First-principles data

lithium metaaluminate (P6₃mc)
functional: r2SCAN meta-GGA
average volume per atom: 8 A^3/atom
experiment: LiAlO2 (P41212): volume = 10.43 Å³/atom (345 K, diffraction)

LaRhGa₃ (Cmcm)
functional: DFT (PBEsol)
phonon-limited resistivity along the most conductive direction at 300 K: 29.65 μΩ cm
resistivity anisotropy ρ_max/ρ_min: 1.66
Ziman resistivity ρe-ph at T = 77 K: 6.83 μΩ cm
phonon-limited temperature coefficient of resistivity α (300 K): 0.352 % per K
τ_Drude(300 K): 11.9 fs
unscreened plasma energy ħω_p calculated with the PBEsol functional: 3.35 eV

Pt₂InBi (P6̄m2)
functional: r2SCAN meta-GGA
density ρ: 13.75 g/cm3
energy relative to competing phases: 10 meV/atom
cohesion energy: 4.47 eV per atom
electronic DOS g(EF): 0.40 per eV per atom

CsCl-type tin monotelluride
functional: r2SCAN meta-GGA
width of the spectral range with hyperbolic behavior: 0.00 eV
chroma √(a*² + b*²): 11
CIE 1976 lightness (L*): 80
colour coordinate a*: -2
CIE 1976 colour parameter b*: -11
minimum plasma energy over polarizations: 6.38 eV

tetragonal lead bismuth niobate
functional: r2SCAN meta-GGA
density ρ: 8.38 g/cm3
energy relative to competing phases: 29 meV/atom
cohesion energy: 5.40 eV per atom

ordered Hf₀.₅Ti₀.₅Re (Fm3̄m)
functional: r2SCAN, fully quasi-harmonic
direction-averaged CLTE at 300 K (full QHA with r2SCAN): 6.7 ×10⁻⁶ K⁻¹

2H-LiNbS₂ (P6₃/mmc)
functional: an independent-particle absorption spectrum (r2SCAN+D3, shifted to HSE06's gap)
remark: by direct transitions alone, 0.88 eV above the indirect gap
optical absorption edge taken at α = 1 μm⁻¹: 2.02 eV

WSeBr₄ (P1̄)
functional: HSE06 with spin-orbit coupling
HSE06 spin-splitting energy ΔE at the CBM: 0.000 meV
HSE06 band gap including spin-orbit coupling: 1.90 eV
HSE06 spin splitting at the valence band maximum: 0.000 meV
coefficient of the k-linear term in the conduction-band-edge spin splitting calculated with HSE06: 0.00 eV Å
linear spin-splitting coefficient at the valence band maximum (HSE06): 0.00 eV Å
difference between the minimum direct gap and the fundamental gap (HSE06+SOC): 0.13 eV

Li₃NiIr₃Si (R3̄m)
functional: r2SCAN meta-GGA
average volume per atom: 12 A^3/atom

LaCu₂In (Fm3̄m)
functional: r2SCAN meta-GGA
average volume per atom: 20 A^3/atom
experiment: volume = 20.04 Å³/atom (diffraction)

La₃LuO (Pm3̄m), NSP calculation
functional: r2SCAN meta-GGA
density ρ: 7.29 g/cm3
cohesion energy: 5.02 eV per atom
electronic DOS g(EF): 0.723 per eV per atom

SrZnSb₂ (I4/mmm)
functional: r2SCAN+rVV10
density ρ: 6.00 g/cm3
energy relative to competing phases: 5 meV/atom
cohesion energy: 2.99 eV per atom
electronic DOS g(EF): 0.13 per eV per atom

LaAcO2Te (P4/nmm), temperature: 300
functional: Boltzmann equation in PET-MAD, on a structure that the potential relaxed and DFT didn't
MLIP-BTE fraction of phonon thermal conductivity arising from intermode tunneling at 300 K: 1 %
τ_4ph⁻¹/τ_tot⁻¹ for heat-carrying phonons at T = 300 K (machine-learned potential, Boltzmann equation): 9 %
Λ50 at 300 K (phonon BTE, MLIP): 38.8 nm

Heusler LiNi₂Ge
functional: DFT (PBEsol)
resistivity of a square wire of width 8 nm at 300 K: 19.1 μΩ cm

NOF3 (P63mc)
functional: HSE06 hybrid DFT
computed band gap: 7.7 eV

CeRuGa₂ (Cmcm)
functional: r2SCAN meta-GGA
density ρ: 8.54 g/cm3
cohesion energy: 4.65 eV per atom
electronic DOS g(EF): 0.506 per eV per atom